First-principles data

Q: What does r2SCAN give for IrInSn (Fddd, orthorhombic)?
A: The V/N is 20.1 A^3/atom.

Q: What does r2SCAN give for NaTmS2 (R-3m)?
A: The V/N is 21.9 A^3/atom.
Experiment gives NaTmS2 (R-3m) a volume of 21.88 Å³/atom (293 K, diffraction).

Task: estimate the PBE result for CsCaAl5Ge3 (P4mm, tetragonal).
Answer: V/N 24.4 A^3/atom

Task: estimate the r2SCAN+rVV10 result for CdSb2Te4 (R-3m, rhombohedral).
Answer: V/N 31.4 A^3/atom

Task: estimate the PBE result for Pt3AgB (P3m1, trigonal).
Answer: V/N 14.4 A^3/atom

Task: estimate the r2SCAN result for α-Sr (non-spin-polarized).
Answer: V/N 56.8 A^3/atom
When Sr (Fm-3m) is measured, the volume is 56.32 Å³/atom (diffraction).

Q: What does r2SCAN+rVV10 give for α-Al2O3 (R-3c)?
A: The V/N is 8.5 A^3/atom.
Experimentally, it has a volume of 8.47 Å³/atom (300 K, diffraction).

Task: estimate the PBEsol result for Ba2PdH (R-3m, rhombohedral).
Answer: V/N 28.4 A^3/atom